DFT results

| Crystal | Space group | System | Functional | Remark | Result | experimental value |
|---|---|---|---|---|---|---|
| Al1 In3 Sb4 | Pm | - | HSE | - | theoretical VBM–CBM gap 0.69 eV | - |
| NiAs-type TiSe | - | (11-20) plane strained biaxially by +2% | GGA-PBEsol | doubtful | mean Fermi speed 2.450 10⁵ m/s | - |
| La1 Ni4 Pd1 | Cmmm | - | r²SCAN | - | lattice parameter along the a axis 4.870 Å; lattice parameter b 9.164 Å; lattice constant c 4.002 Å; D_calc 8.926 g/cc; average nearest-neighbour interatomic distance 2.514 Å | - |
| TiHf2S2Se4 | C2 | - | r²SCAN+rVV10 | - | atomic volume 23.4 Å3/atom | - |
| B2 ZrCo | Pm-3m | - | MACE-MPA-0 (machine-learned potential) | not the ground state | atomic volume 16.3 Å3/atom | volume 16.09 Å³/atom (diffraction) |
| Co1 Cu3 | R-3m | - | GGA-PBEsol | - | elastic constant C33 384.4 GPa; elastic constant C44 37.65 GPa; largest on-site spin moment 1.425 μ_B | - |
| Al3 Ca1 Ir2 | P4/mmm | - | HSE | - | theoretical VBM–CBM gap 0.00 eV | - |
| Al4 As3 P1 | I-42m | - | GGA-PBEsol | - | elastic constant C13 57.39 GPa; elastic constant C33 112.5 GPa; elastic constant C44 53.22 GPa; Poisson's ratio (Voigt–Reuss–Hill average) 0.271; HV (empirical estimate) 6.175 GPa; longitudinal sound speed in the polycrystalline material 6.201 km s⁻¹ | - |
| Ge1 Sb1 Te3 | R3m | - | vdW-DF3-opt1 | - | theoretical VBM–CBM gap 0.00 eV | - |
| Li3 Sb1 | Pm-3n | - | PBEsol+SOC | - | theoretical VBM–CBM gap 0.23 eV | Li3 Sb1 (hexagonal, P63/mmc): band gap 1.0 eV (n-type photocathode) |
| Ge1 Nb2 Sc2 Sn1 | Imma | - | TM | - | E_f -0.60 eV per atom | - |
| Al2 B1 Ga1 N4 | I-4 | at 3 GPa | PBEsol on HSE06 bands + SOC | - | orientation-averaged electron mobility at 300 K 588.7 cm²/(V s); basal-plane electron mobility at 300 K 662.0 cm²/(V s); electron mobility along the c axis at 300 K 442.2 cm²/(V s); μp at 300 K (isotropic average) 81.77 cm²/(V s); μh (⊥ c, 300 K) 82.32 cm²/(V s) | - |
| Mn1 Te1 | Cmc2_1 | (100) plane strained biaxially by +1.2% | DD-RSH-CAM | - | largest on-site spin moment 4.641 μ_B | unstrained Mn1 Te1 (P63/mmc): ordered moment 4.35 μB (single crystal, for Mn, single-crystal neutron diffraction at 90 K) |
| Al2 Ru1 | Fm-3m | - | r²SCAN | without LO-TO splitting | highest optical phonon frequency at Γ 325 cm^-1 | - |
| L12 NbRu3 | - | uniaxial strain ∥ [001]: +2%, transverse dimensions constant | GGA-PBEsol | without LO-TO splitting | highest optical phonon frequency at Γ 200 cm^-1 | - |
| Cd1 Li2 Rb2 Se4 Zn1 | C222 | - | HSE | - | theoretical minimum direct band gap 2.708 eV | - |